DFT results

Formula  Symmetry  System  Functional  Remark  Result  measured
AlB2-type CaSi₂  -  under 5 GPa pressure  HSE  -  calculated bandgap energy 0.0 eV  CaSi2 (6-layer polytype, R-3m) at ambient pressure: band gap = 0 eV (metallic, no gap)
Cs₂Hg₃Zr₂S₈  P1̄, #2  -  r²SCAN+rVV10  doubtful: it includes the strain energy of another functional's geometry  E_f -1.1 eV atom⁻¹  -
AuF₂  Cmce, #64  -  HSE06+D3(BJ)  -  V/N 16 Å³ per atom  -
CaSnSe₂  R3̄m, #166  -  WC  -  calculated bandgap energy 0.8 eV  -
MgPd₃Pt₂  P3̄m1, #164  fixed MgPd₃Ag₂ cell  r²SCAN  -  lowest q = 0 optical phonon frequency ν_opt (minus sign if imaginary) 71.22 cm-1  -
RhCuAl₂  Fm3̄m, #225  -  WC  -  E_f -0.6 eV atom⁻¹  -
AgAl  Pm, #6  -  r²SCAN  -  V/N 16 Å³ per atom  AgAl (R-3m): volume = 17.18 Å³/atom (diffraction)
hexagonal Mn₃Ge  P6₃/mmc, #194  biaxially strained by +2.4% in the (112̄0) plane  HSE  -  lowest q = 0 optical phonon frequency ν_opt (minus sign if imaginary) 83.37 cm-1  -
YPdSn  P6̄2m, #189  -  GGA-PBEsol  -  E_f -1.0 eV atom⁻¹  -
FeSi-type RuGe  -  -  GGA-PBEsol  without LO-TO splitting  highest optical phonon frequency at Γ 300 cm-1  -
Ga₈As₇Sb  P4̄m2, #115  -  r²SCAN  without LO-TO splitting  highest optical phonon frequency at Γ 265 cm-1  -
Ir3Pt  R-3m  -  MACE-MPA-0 (machine-learned potential)  -  E_f 0.0 eV atom⁻¹  -